(010)-oriented orthorhombic CsHO surface (Pnma, #62), 8.6 Å film by hybrid DFT (HSE06) -> theoretical band gap 3.52 eV
tetragonal CsRbH2Cl4 (I422, #97) by hybrid DFT (HSE06) -> theoretical band gap 6.58 eV
Ba2MgTeO6 (Fm-3m), W substituting for Te, 1 in 4 by HISS -> theoretical widest gap near the Fermi level 5.813 eV, theoretical gap between filled and empty levels 5.813 eV
(10-10)-oriented hexagonal Ti3Ni3Ge2Si surface (P-62m, #189), 16.0 Å film by HSE12s -> theoretical band gap 0.00 eV
1T-niobium(IV) telluride, isolated sheet, 2 layers by HSE06+D3(BJ) -> theoretical band gap 0.00 eV; vs experiment: bulk NbTe2 (C2/m): band gap = 0 eV (a metal, no gap)
(001)-oriented tetragonal Ni4InSn6 surface (I-42m, #121), 14.1 Å film by PET-OMat-S (machine-learned potential) -> surface energy 0.51 J/m²
orthorhombic VOF2 (vanadium(IV) oxyfluoride) (Imm2, #44), isolated sheet, 2 layers by BEEF-vdW -> ionization energy 7.17 eV
orthorhombic SrZnO2 (strontium zincate) (Pna21, #33), (100) slab, 9.4 Å film by hybrid DFT (HSE06) -> electron affinity 1.21 eV
(100)-oriented tetragonal Co3Pd surface (I4/mmm, #139), 7.2 Å film by hybrid DFT (HSE06) (remark: doubtful: the run may have ended in a false, metastable or unconverged electronic or spin state) -> magnetic moment 1.57 μB per atom
NaPSe3 (C2/m), (010) surface, 7.7 Å film by DFT (r2SCAN) -> surface energy 0.20 J/m²
tetragonal Ti5Cr3N8 (P4mm, #99) by DFT-PBEsol -> elastic constant C13 128.3 GPa, elastic constant C33 599.6 GPa, elastic constant C44 138.3 GPa, largest spin moment on one atom 2.053 μB, Poisson's ratio (Hill average) 0.242
Cd3ZnS3Se (Amm2) by DFT-PBEsol -> theoretical widest gap near the Fermi level 0.745 eV, theoretical gap between filled and empty levels 0.745 eV
orthorhombic LuFeO3 by r²SCAN+rVV10 (remark: doubtful: it includes the strain energy of another functional's geometry) -> formation energy -2.79 eV per atom
trigonal MgZrPd (P31m, #157) by HISS (remark: doubtful: the average over energy may be far from the value at the Fermi level itself, and can even change the other way) -> density of states within about 0.4 eV of the Fermi level 0.640 states/eV per atom
chalcopyrite copper indium selenide (I-42d, #122), Cu-site Pb (Pb_Cu), 1 in 8 by DFT (r2SCAN) -> lattice constant a 5.897 Å, lattice constant c 11.89 Å, mean distance from the doped site to its 4 nearest neighbours 2.907 Å, change in volume per atom 5.125 %
CsAuSe2S (C2/c), (001) surface, 10.6 Å film by MS0 -> ionization energy 5.10 eV
In2PAs (Pmm2), neutral P vacancy (site 2 of 3), 32-atom cell by N12 (remark: doubtful) -> net spin moment of the cell 0.000 μB, largest spin moment on one atom 0.000 μB
V4Rh5, (100)-oriented slab, about 8 Å thick ({110} on the underlying cubic axes), with Ru for the outermost Rh by DFT-PBEsol -> mean distance to the nearest neighbour 2.433 Å, height between the outermost atoms 6.586 Å, distance from a replaced site to the nearest atom of the rest of the film 2.274 Å
(100)-oriented orthorhombic TiMo surface (Pmmn, #59), 8.9 Å film by DFT (r2SCAN) -> mean distance to the nearest neighbour 2.603 Å, distance between the film's outermost nuclei 6.873 Å, shortest distance between two atoms 2.522 Å
RhCo3 (P63/mmc), Ir substituting for Co, 1 in 18 by optB88-vdW -> density of states within about 0.4 eV of the Fermi level 1.274 states/eV per atom, spin polarisation near the Fermi level -4.99 %, net spin moment of the cell 29.5 μB, largest spin moment on one atom 1.619 μB
triclinic Pt3Cu16Au2Zn3 (P1, #1), close pair by hybrid DFT (HSE06) -> density of states within about 0.4 eV of the Fermi level 0.258 states/eV per atom
orthorhombic Hf2ZrTiSi8 (C222, #21), neutral Hf vacancy (V_Hf), 24-atom cell, from the pure elements by PET-OMat-S (machine-learned potential) -> formation energy 3.75 eV
rhombohedral Ba2TlNbO6 (R-3, #148), neutral Ba vacancy (V_Ba), 40-atom cell by DFT (LDA) -> net spin moment of the cell 1.984 μB, largest spin moment on one atom 0.102 μB
ramsdellite titanium(IV) oxide (Pnma, #62), Ti-site Au (Au_Ti), 1 in 8 by hybrid DFT (HSE06) -> theoretical widest gap near the Fermi level 1.592 eV, theoretical gap between filled and empty levels 1.592 eV, net spin moment of the cell 1 μB, largest spin moment on one atom 0.387 μB; vs experiment: undoped TiO2 (tetragonal): band gap = 3.05 eV
Ti4SiBi2 (I4/mcm), (101) surface, 8.9 Å film by hybrid DFT (HSE06) -> density of states within about 0.2 eV of the Fermi level 0.615 states/eV per atom
orthorhombic Mo2STe3 (Pmm2, #25), neutral Mo vacancy (V_Mo) (site 2 of 4), 24-atom cell by PBEsol+DMFT -> largest lasting moment of a d shell in the paramagnet 0.161 μB, largest instantaneous moment of a d shell 1.801 μB
TiNb2WAl12 (Cmm2), neutral Al vacancy (next to 8 Al, 3 Nb and 1 W), 48-atom cell, from the pure elements by DFT (LDA) (remark: doubtful: it includes the strain energy of another functional's geometry) -> formation energy 1.96 eV
(100)-oriented tetragonal Ti2Bi surface (I4/mmm, #139), 10.2 Å film by DFT (r2SCAN) -> mean distance to the nearest neighbour 2.840 Å, distance between the film's outermost nuclei 8.496 Å, shortest distance between two atoms 2.772 Å
(11-20)-oriented hexagonal HfTaB4 surface (P6/mmm, #191), 6.2 Å film by r²SCAN+SOC -> density of states within about 0.2 eV of the Fermi level 0.270 states/eV per atom
MnAu2Ga (Fm-3m), Ge substituting for Ga, 1 in 8 by r²SCAN+rVV10 -> density of states within about 0.4 eV of the Fermi level 0.336 states/eV per atom, spin polarisation near the Fermi level -21.84 %, largest spin moment on one atom 4.244 μB
rhombohedral Ca2MgV2O8 (R-3m, #166) by hybrid DFT (HSE06) -> formation energy -2.77 eV per atom
rhombohedral Sr3CoZnO6 (R-3c, #167), Zn-site Al (Al_Zn), 1 in 4 by DFT (r2SCAN) -> largest spin moment on one atom 0.681 μB